| formula | space group | case | theory | average volume per atom [A^3/atom] | experiment |
|---|---|---|---|---|---|
| cubic rubidium nickel fluoride | - | - | RPBE | 15 | RbNiF3 (P63/mmc): volume = 14.10 Å³/atom (diffraction) |
| ordered RuGe$_{0.25}$Si$_{0.75}$ | R3 | - | DFT (LDA) | 13 | - |
| La3CoAl2O9 | P4/mmm | - | DFT-PBEsol | 11 | - |
| CdMgO$_{4}$Zn$_{2}$ | Pm | - | DFT-PBEsol | 13 | - |
| 4H-silicon carbide | P6$_{3}$mc | - | PET-OMAD-S (machine-learned potential) | 10 | SiC (R3m): volume = 10.36 Å³/atom (diffraction) |
| AgAl$_{2}$Cu | Pmm2 | +4.5% uniaxial strain along [001] | DFT (r2SCAN) | 15 | - |
| Al$_{4}$TiW | Amm2 | - | EAM (force field) | 17 | - |
| Co$_{2}$DyGeSn | I4mm | - | DFT-PBE | 18 | - |
| As$_{2}$Ga$_{6}$PSb$_{3}$ | Pm | +1% uniaxial strain along [010] | PET-OMat-S (machine-learned potential) | 26 | - |
| zinc-blende GeC | F-43m | - | MACE-MPA-0 (machine-learned potential) | 12 | - |
| Cd2ZnTe3 | I-4m2 | -1% uniaxial strain along [001] | PET-OMAD-S+D3(BJ) (machine-learned potential) | 31 | - |
| AlB$_{2}$P$_{2}$Sb | P3m1 | - | DFT-PBE | 17 | - |